Computed values

DFT-r2SCAN predicts that La2PdPtGe2N2 [P-4m2] has a density of states within about 0.2 eV of the Fermi energy of 0.395 states/eV per atom. TASK gives stishovite (silicon dioxide) a calculated band gap of 7.77 eV. Experimentally, it has an optical gap of 8.75 eV (single crystal, 290 K, optical absorption threshold). HSE06+BSE predicts that Y3ScO6 [R-3] (at 8 GPa) has a binding energy of the lowest Q = 0 exciton of 0.774 eV and a refractive index at λ = 589 nm from the Bethe–Salpeter equation of 2.063. DFT-PBEsol gives orthorhombic Co4 Ni1 [Immm, orthorhombic] (biaxial ε∥ = +2%, (100) plane) a net magnetic moment μ of 1.43 μB/atom.